Calculations on a sheet of WSe2 with HSEsol yield a calculated bandgap of 2.06 eV.
With GW (G0W0@PBE), we obtain for Janus SnSSe a calculated bandgap of 1.59 eV. Experiment gives SnSSe (alloy, P-3m1) a band gap of 1.59 eV (nanostructure, diffuse reflectance).